Calculated properties

At the HSE03 level, tetragonal MgLaRhGe2 (I-4m2) shows a calculated bandgap energy of 0.00 eV.
At the r²SCAN level, cubic PtNi7 (Fm-3m) shows an a-axis lattice constant of 7.118 Å, a D_calc of 11.16 g/cm3 and a mean distance to the closest neighbouring atom of 2.517 Å.
At the GGA-PBEsol level, orthorhombic lanthanum vanadate (LaVO4) (Pban) shows a cell volume per atom of 13.1 Å3/atom. Measurements on LaVO4 (P21/c) find a volume of 13.90 Å³/atom (293 K, diffraction).
At the r²SCAN level, RbNaTeI6 (P312) (remark: doubtful: two programs disagree under PBEsol) shows a hole effective mass m_h* harmonically averaged over directions of 3.776 m_0.
According to mBEEF, tetragonal LaRhAl4Si2 (P4/mmm) has an E_f of -0.69 eV/atom.
At the r²SCAN+SOC level, tetragonal TaAu (P4/nmm) shows an average DOS within approximately ±0.2 eV of the Fermi level of 0.958 states/eV per atom.
According to HSE, HfAl5 (Cmmm) (+2% uniaxial strain along [001]) has a calculated bandgap energy of 0.00 eV.
At the GGA-PBEsol level, trigonal Pb5SnS5Se (P3m1) shows a second-order elastic constant C44 of 50.06 GPa, a Poisson's ratio (Voigt–Reuss–Hill average) of 0.264, a v_L (polycrystal) of 3.671 km/s, a speed of sound (shear waves, polycrystal) of 2.078 km/s and a Debye temperature from elastic wave velocities of 232.9 K.